Computed values

La2Ir3Si (R-3m, no. 166)
functional: DFT-r2SCAN
Si 3p orbital occupancy per atom: 2.8
mean energy of the filled silicon 3p states measured from the Fermi level: -3.99 eV

SrNb2O6 (C2/m, no. 12)
functional: DFT-r2SCAN
electronic band gap at the r2SCAN level without SOC: 4.12 eV
measured: SrNb2O6 (P21/c): band gap = 4.18 eV (powder, UV-vis diffuse reflectance absorption edge)

Rb2CeAu2Se4 (C2/m)
functional: r²SCAN+rVV10
m_e*: 19.00 m_e

La2SbTe (Pmmn, no. 59)
functional: r²SCAN+rVV10
rigidity modulus: 31.7 GPa
Young's modulus of elasticity: 80.6 GPa
Poisson's coefficient ν: 0.27
density ρ: 6.38 g/cm^3
bulk modulus B: 58.9 GPa
universal anisotropy index A^U: 2.3